DFT results

* Sc₄Ag₂HgAl in C2/m, #12: r2SCAN lattice constant a 8.406 Å, lattice constant b 4.853 Å, lattice constant c 8.431 Å, density 6.380 g/cm³, mean distance to the nearest neighbour 2.916 Å, mean distance from Ag to its 14 nearest neighbours 3.174 Å
* Ca₃Pd₂Ag₇ in R3̄m, #166, Co_{Pd} defect, 25% Co-doped: r2SCAN (remark: doubtful: the cells may be in different spin or electronic states, so their differences needn't come from the stated change) lattice constant a 5.564 Å, lattice constant c 27.46 Å, mean distance from the doped site to its 6 nearest neighbours 2.729 Å, change in volume per atom -0.288 %
* Ti2V3C4 in C2/m, Ta substituting for V (6-fold site), 1 in 9: PBEsol lattice constant a 9.807 Å, lattice constant b 2.958 Å, lattice constant c 7.255 Å, mean distance from the doped site to its 6 nearest neighbours 2.157 Å, change in volume per atom 2.141 %
* Pt₂Al₃ in P3̄m1, #164, Ti_{Pt} defect, substituted fraction x = 1/18: r2SCAN lattice constant a 4.228 Å, lattice constant c 5.202 Å, mean distance from the doped site to its 11 nearest neighbours 2.729 Å, change in volume per atom 1.046 %
* Fe2CoGe in F-43m, Sc substituting for Fe (next to 4 Fe and 4 Ge), 1 in 16: r2SCAN lattice constant a 5.746 Å, mean distance from the doped site to its 8 nearest neighbours 2.618 Å, change in volume per atom 3.045 %
* InGaAlSb₃ in P3m1, #156, Hg_{In} defect (site 1 of 2), substituted fraction x = 1/6: r2SCAN lattice constant a 4.435 Å, lattice constant c 21.82 Å, mean distance from the doped site to its 4 nearest neighbours 2.760 Å, change in volume per atom -0.367 %
* Mg₃RuZn₈ in P3m1, #156, Sn_{Mg} defect (next to 1 Mg, 3 Ru and 12 Zn), substituted fraction x = 1/9: r2SCAN lattice constant a 5.074 Å, lattice constant c 8.121 Å, mean distance from the doped site to its 16 nearest neighbours 2.986 Å, change in volume per atom 0.890 %
* CaPtSb in Pnma, #62: r2SCAN lattice constant a 7.392 Å, lattice constant b 4.589 Å, lattice constant c 7.904 Å
* Zr₃GeSi in Cmmm, #65: r2SCAN lattice constant a 10.11 Å, lattice constant b 10.14 Å, lattice constant c 3.729 Å, density 6.509 g/cm³, mean distance to the nearest neighbour 2.683 Å, mean distance from Ge to its 9 nearest neighbours 2.809 Å
* ZrNi₂Sb in P6₃/mmc, #194, Pd_{Ni} defect, substituted fraction x = 1/16: r2SCAN lattice constant a 4.212 Å, lattice constant c 8.332 Å, mean distance from the doped site to its 11 nearest neighbours 2.793 Å, change in volume per atom 1.257 %
* Ca₂Pt₃CuGa₄ in P4̄m2, #115: r2SCAN lattice constant a 4.192 Å, lattice constant c 10.53 Å
* La₂NiZn₃ in Pmm2, #25, Ga_{Zn} defect (next to 1 Ni and 2 Zn), substituted fraction x = 1/12: r2SCAN lattice constant a 3.873 Å, lattice constant b 4.443 Å, lattice constant c 7.649 Å, mean distance from the doped site to its 3 nearest neighbours 2.544 Å, change in volume per atom 0.321 %
* MgZn₅O₆ in Pm, #6: r2SCAN lattice constant a 5.569 Å, lattice constant b 3.226 Å, lattice constant c 7.882 Å
* PtSSe, Te substituting for Se (site 3 of 4) in a sheet, 1 in 12: r2SCAN lattice constant a 3.626 Å, lattice constant b 12.56 Å, height between the outermost atoms 3.024 Å, mean distance from the doped site to its 3 nearest neighbours 2.635 Å, change in area per atom 0.581 %
* Ag4CdGe2S7 in Cc: r2SCAN lattice constant a 17.57 Å, lattice constant b 6.835 Å, lattice constant c 10.59 Å, β of the conventional cell 93.34 °; vs experiment: a = 17.436, b = 6.833, c = 10.535 Å (on the paper's own axes)
* MnFeAl₄ in P4/mmm, #123: PBEsol lattice constant a 2.991 Å, lattice constant c 8.538 Å, density 4.755 g/cm³, mean distance to the nearest neighbour 2.486 Å, shortest distance between two atoms 2.477 Å